Simulation summary

MgZnTe2 (space group Pna21) by HSE => theoretical minimum direct band gap 2.740 eV
(001)-oriented In2 La1 Pd1 surface (space group Cmcm, orthorhombic), 18.7 Å film by r²SCAN+D3(BJ)+SOC (remark: doubtful: it includes the strain energy of another functional's geometry) => surface energy per unit area 1.3 J/m2
Ag1 K1 Se1 (space group P4/nmm, tetragonal), neutral K-site vacancy, 24-atom cell, from the pure elements by SevenNet-l3i5+D3(BJ) (machine-learned potential) => defect formation energy 2.3 eV
(10-10)-oriented Sb2 Si1 Zr6 surface (space group P-62m, hexagonal), 19.5 Å film by r²SCAN+SOC => DOS within ~0.2 eV of EF 0.589 states/eV per atom
(110)-oriented Ge2 Mo1 Si4 W2 surface (space group I4mm, tetragonal), 9.1 Å film by HSE => DOS within ~0.2 eV of EF 0.359 states/eV per atom
Fe1 Nb5 (space group Cmmm, orthorhombic) by MACE-MPA-0 (machine-learned potential) (remark: without LO-TO splitting) => top zone-centre optical mode 235 cm^-1
(10-10)-oriented Ba1 In1 Pd1 surface (space group P-62m, hexagonal), 13.4 Å film by r²SCAN+D3(BJ) (remark: doubtful) => DOS within ~0.2 eV of EF 0.546 states/eV per atom
(010)-oriented Co1 Ge4 Pt2 surface (space group C2/m, monoclinic), 8.3 Å film by HSE => DOS within ~0.2 eV of EF 0.321 states/eV per atom
(010)-oriented Al5 Ba1 Pd2 surface (space group Immm, orthorhombic), 11.0 Å film by GGA-PBEsol => electron work function 3.6 eV
Ge6 Si5 Sn5 (space group P1, triclinic), neutral Ge-site vacancy (site 2 of 6), 32-atom cell, from the pure elements by PET-MAD-S 1.6 (machine-learned potential) (remark: doubtful: a label or description may not fit the structure that was computed) => defect formation energy 1.6 eV
rhombohedral double perovskite Ba2BiTaO6, Sr replacing Ba, 1 in 8 by r²SCAN => energy of substitution 0.1 eV
Se1 Te1 Zn2 (space group P3m1, trigonal), S replacing Te (site 3 of 4), 1 in 12 by DD-r²SCANH => theoretical largest spacing between adjacent energy levels near the Fermi level 1.848 eV, theoretical E_gap (HOMO-LUMO) 1.848 eV; vs lab value: undoped ZnSe0.5Te0.5 (alloy, F-43m): band gap 2.3 eV
Mg1 S4 Zn3 (space group Cm, monoclinic) by RS-DDH => theoretical largest spacing between adjacent energy levels near the Fermi level 3.937 eV, theoretical E_gap (HOMO-LUMO) 3.937 eV; vs lab value: Zn0.75Mg0.25S (alloy, P63mc): band gap 3.95 eV (film, 300 K, optical transmission)
Al6 C3 N2 (space group R-3m, rhombohedral), Sn replacing Al (next to 1 C and 3 N), 1 in 24 by r²SCAN+D3(BJ) => theoretical largest spacing between adjacent energy levels near the Fermi level 0.323 eV, theoretical E_gap (HOMO-LUMO) 0.000 eV
Mo1 Ni2 Ru2 (space group I4mm, tetragonal), Pb replacing Mo, 1 in 5 by PET-OMAD-S (machine-learned potential) => energy of substitution 1.6 eV
(010)-oriented In2 N3 Sc1 surface (space group Immm, orthorhombic), 11.6 Å film by HSE => VBM depth below vacuum 4.5 eV
Nb1 O4 Ti1 (space group Pmma, orthorhombic) by HSE (remark: doubtful: it includes the strain energy of another functional's geometry) => formation enthalpy -2.8 eV per atom
Pt2CuAl (space group P4/mmm), Ta substituting for Al, 1 in 8 by r²SCAN+D3(BJ)-ATM => DOS within ~0.4 eV of EF 0.229 states/eV per atom
CuZn2Al (space group I4/mmm), (100) surface, 3.8 Å film by rev-vdW-DF2 => DOS within ~0.2 eV of EF 0.509 states/eV per atom
Cd1 Cs1 Li1 O2 (space group C2/m, monoclinic) by GGA-PBEsol => static εr 11
Nb4 O5 (space group P4_2/nmc, tetragonal), Hf replacing Nb, 1 in 16 by GGA-PBEsol => energy of substitution -1.2 eV
Cu2 Mg1 Sr1 (space group P6_3/mmc, hexagonal), neutral C interstitial defect, 32-atom cell by HSE => DOS within ~0.4 eV of EF 0.395 states/eV per atom
(100)-oriented B2 Co2 Nd1 surface (space group I4/mmm, tetragonal), 3.5 Å film by GGA-PBEsol => avg. NN distance rNN 2.087 Å, extent of the slab's atomic coordinates along the surface normal 2.763 Å, shortest interatomic distance d_min 1.837 Å
Cd3 Li1 O4 Rb1 (space group Cm, monoclinic), neutral Li on the Cd site (site 3 of 3), 27-atom cell by r²SCAN+rVV10 => cell spin magnetic moment 1 μB, maximum local spin moment 0.406 μB
Mg2Ir3Sb (space group P-3m1) by GGA-PBEsol => formation enthalpy -0.3 eV per atom
CuInTe2 (space group I-42d), Cr substituting for In, 1 in 8 by r²SCAN => lattice parameter a 6.233 Å, c 12.32 Å, average distance from the dopant site to its 4 nearest neighbors 2.692 Å, relative change in volume per atom -1.076 %
(100)-oriented Ba1 Ga1 surface (space group I4/mmm, tetragonal), 7.3 Å film by rVV10+SOC => electron work function 3.2 eV
Hf4GePN2 (space group P-6m2), (11-20) surface, 4.9 Å film by HSE => theoretical band gap 0.0 eV
(110)-oriented Cu1 Ta1 Zn2 surface (space group P4/mmm, tetragonal), 3.9 Å film by HSE => theoretical band gap 0.0 eV
MoPt2 (space group C2/m) by PET-OMAD-S (machine-learned potential) => average volume per atom 15 Å³ per atom; vs lab value: MoPt2 (Immm): volume 15.06 Å³/atom (diffraction)
Mo1 Re1 S6 Ti1 (space group Cm, monoclinic), ultrathin sheet, 1 layer by r²SCAN+rVV10 => electron work function 5.6 eV
K3 Nb1 O2 S2 (space group Fmm2, orthorhombic) by r²SCAN => electron effective mass m* 1.29 m_0